First-principles data

Cs3TeO4F [P-43m, No. 215], under biaxial strain of +3% in the (111) plane by r²SCAN => calculated smallest direct gap 3.826 eV
In2CCl2 [P-3m1] by PET-MAD-S 1.6 (machine-learned potential) => lowest optical phonon at the zone centre (negative if imaginary) 76.53 cm⁻¹
tetragonal scheelite BiVO4, +3% (110) biaxial strain, out-of-plane dimension fixed by HISS => calculated band gap 3.98 eV
hcp Al [P6_3/mmc, No. 194], uniaxial strain ∥ [0001]: +1.6% by HISS => volume 16.4 Å³/atom; vs experimental value: unstrained Al (Fm-3m): volume 16.60 Å³/atom (diffraction)
HfNb5 [Cmmm], on the lattice of TaNb5 by r²SCAN (remark: without LO-TO splitting) => top optical phonon 189 cm-1
zincblende GaN [F-43m, No. 216], +3% uniaxial deformation along [111], cell otherwise fixed by r²SCAN => mean distance to the nearest neighbour 1.964 Å, shortest distance from Ga to its first shell of neighbours 1.964 Å, longest distance from Ga to its first shell of neighbours 1.991 Å
Al2Ga2SbAs3 [Pmm2], +0.75% biaxial strain in the (001) plane by HSE06 => longest distance from Sb to its first shell of neighbours 2.621 Å, strain normal to the (001) plane -0.687 %
Hf3S5Se [R3] by r²SCAN+D3(BJ)-ATM+SOC => hole mass (harmonic mean over directions) 0.459 m_e
MgZr3C [Pm-3m, No. 221] by LDA (remark: without LO-TO splitting) => top optical phonon 594 cm-1
Mn4Pd4Ge [I4/mmm, No. 139], fixed Ag4Pd4Ge cell by PBEsol => net moment 1.82 μB/atom
SrHfPd2 [P4/mmm, No. 123] by HSE06 => volume 22.0 Å³/atom
Na2AgTlBr3Cl3 [P1, No. 1] by PBEsol => volume 26.8 Å³/atom
MgNb2B6 [P6/mmm, No. 191] by PBEsol => energy of formation -0.63 eV/atom
NaO3At [R3c] by HSE06 => volume 15.2 Å³/atom
NbP [Cmcm, No. 63] by PBEsol => volume 14.9 Å³/atom
Zn3TeS2 [I2_12_12_1, No. 24], under biaxial strain of +3% in the (001) plane by MACE-MPA-0 (machine-learned potential) => volume 21.7 Å³/atom